DFT results

| Crystal | Space group | Method | Result | observed |
|---|---|---|---|---|
| N3Nb2 | Pnma, orthorhombic | r²SCAN | bulk elastic modulus 327 GPa | bulk modulus = 300 GPa (compression in a diamond anvil cell) |
| CaGa2Ni3 | P6/mmm, hexagonal | r²SCAN | theoretical density 6.64 g cm⁻³; energy above the convex hull of competing phases 11 meV/atom; cohesion energy 4.06 eV/atom; D(EF) 0.35 per eV per atom | - |